Simulation summary

At the PBEsol level, Ba2SrZr3O9 (Pmm2) shows a formation enthalpy of -3.40 eV atom⁻¹. At the LDA level, Zn6S2Se3Te (Pm) (remark: doubtful: it includes the strain energy of another functional's geometry) shows a formation enthalpy of -0.69 eV atom⁻¹. At the AM05 level, Mg2HfBiO6 (R3) (remark: doubtful: it includes the strain energy of another functional's geometry) shows a formation enthalpy of -2.39 eV atom⁻¹. According to SevenNet-l3i5 (machine-learned potential), ordered Cd0.5Zn0.5S0.75Te0.25 (R3m) has a formation enthalpy of -0.59 eV atom⁻¹. According to r2SCAN+D3(BJ), C6H5ClN2 (P-1) has a formation enthalpy of -0.08 eV atom⁻¹. At the HSE06 level, MgRuNi2C (P4/mmm) shows a formation enthalpy of -0.20 eV atom⁻¹. At the HSE06 level, CaScMg4Cu4 (P-1) shows a formation enthalpy of -0.06 eV atom⁻¹. According to r²SCAN, LiAcFeH6 (P3m1) has a formation enthalpy of -0.44 eV atom⁻¹. At the r²SCAN level, PtCo2Ni2Si10 (R3m) shows a formation enthalpy of -0.41 eV atom⁻¹. According to PET-OMat-S (machine-learned potential), V8Ir (I4/mmm) has a formation enthalpy of -0.23 eV atom⁻¹. According to PBEsol, KPH (P1) has a formation enthalpy of -0.31 eV atom⁻¹. According to AM05, MgSc2O4 (Cmce) (remark: doubtful: it includes the strain energy of another functional's geometry) has a formation enthalpy of -3.18 eV atom⁻¹. According to r²SCAN, Ta5Sn (Cmmm) has a formation enthalpy of -0.04 eV atom⁻¹. At the optPBE-vdW level, SrAg2SnS3Se (P1) shows a formation enthalpy of -0.81 eV atom⁻¹. At the PBEsol level, Ba2ScN4 (I4/mmm) shows a formation enthalpy of -0.11 eV atom⁻¹. At the PET-MAD-S 1.6 (machine-learned potential) level, Pb3CdS4 (P4/mmm) shows a formation enthalpy of -0.68 eV atom⁻¹. At the TM level, AuCu2Al (P4/mmm) (remark: doubtful: it includes the strain energy of another functional's geometry) shows a formation enthalpy of -0.20 eV atom⁻¹. According to PET-MAD-S 1.6 (machine-learned potential), CsLiZnS2 (I-4m2) has a formation enthalpy of -1.37 eV atom⁻¹. According to MACE-MPA-0 (machine-learned potential), Hf6Ga2Si (P4/mmm) has a formation enthalpy of 0.01 eV atom⁻¹. According to HSE06, MgMn2GeO6 (R3) (remark: doubtful: it includes the strain energy of another functional's geometry) has a formation enthalpy of -2.03 eV atom⁻¹. As measured, KNbO3 (orthorhombic perovskite, Amm2) has a formation enthalpy of -1336 kJ/mol (powder, 298 K, oxide melt solution calorimetry with thermochemical cycle). At the WC level, tetragonal KNbO3 shows a formation enthalpy of -2.62 eV atom⁻¹. According to r²SCAN, LaYLiAl (P4mm) has a formation enthalpy of -0.21 eV atom⁻¹. According to r²SCAN, Ca4CoNi3Ga8 (Cm) has a formation enthalpy of -0.48 eV atom⁻¹. At the PBEsol level, Cd4HgO5 (C2/m) shows a formation enthalpy of -0.91 eV atom⁻¹.